Simulation summary

CaCu5-type YCo5 | DFT (PBEsol) | spin polarisation near the Fermi level -71.71 % | largest spin moment on one atom 1.566 μB; vs measured: ordered moment 1.77 μB (for Co, polarized neutron diffraction)
CoAgAl2 in P4/mmm, (110) surface, 8.1 Å film | r2SCAN meta-GGA (remark: doubtful) | spin polarisation near the Fermi level 19.03 %